Simulation summary

formula	space group	case	measured	theory	remark	result
Hf$_2$SSe$_3$	No. 10	-	-	rVV10	-	conduction-band effective mass 0.46 m_e
CsBeF$_3$	No. 19	-	-	PET-MAD-S 1.6 (machine-learned potential)	doubtful	lowest optical-branch frequency at the BZ center (negative for an imaginary mode) 15.21 cm-1
Zr$_4$PtCu(110) surface	No. 123	4.6 Å thin film	-	HSE	-	electronic density of states near the Fermi level (within about 0.2 eV) 0.844 states/eV per atom
GaInSbAs	No. 1	-	-	HSE	-	calculated VBM–CBM gap 0.17 eV
SrNiSn2Ge	I4mm	neutral Ni-on-Ge antisite, 25-atom cell, from the pure elements	-	AM05	doubtful: it includes the strain energy of another functional's geometry	energy of formation 1.54 eV
MnFeCoSi	F-43m	-	ordered moment 2.22 μB (polycrystal, for Mn, 295 K, XMCD sum rules)	GGA-PBEsol	-	electronic density of states near the Fermi level (within about 0.4 eV) 0.650 states/eV per atom; spin polarization near E$_F$ 83.30 %; largest atomic spin magnetic moment 2.576 Bohr magnetons; MAE (positive for easy axis) 0.000 meV atom⁻¹; K$_u$ 0.000 MJ/m³; orbital part of the moment on the most strongly magnetic element 0.013 Bohr magnetons
Li2RuSnO6	Pnn2	-	-	GGA-PBEsol	-	incompressibility 98 GPa
Ra$_2$AsI(11$\bar{2}$0) surface	No. 166	4.9 Å thin film	-	r²SCAN+D3(BJ)-ATM	-	electron affinity χ 1.66 eV
W$_3$MoS$_3$Se$_5$	No. 156	-	-	r²SCAN+D3(BJ)	-	unit-cell edge length a 3.248 Å; cell parameter along the c axis 25.62 Å
Au$_2$Ag$_3$Zn$_6$(100) surface	No. 12	6.2 Å thin film	-	r²SCAN	doubtful	electronic density of states near the Fermi level (within about 0.2 eV) 0.252 states/eV per atom
Ti$_2$NiPtGe$_2$	No. 115	-	-	SevenNet-0 (machine-learned potential)	-	Θ$_D$ (elastic) 229.6 K
LaCu$_3$Ge$_2$	No. 194	-	-	r²SCAN	-	electronic density of states near the Fermi level (within about 0.4 eV) 0.376 states/eV per atom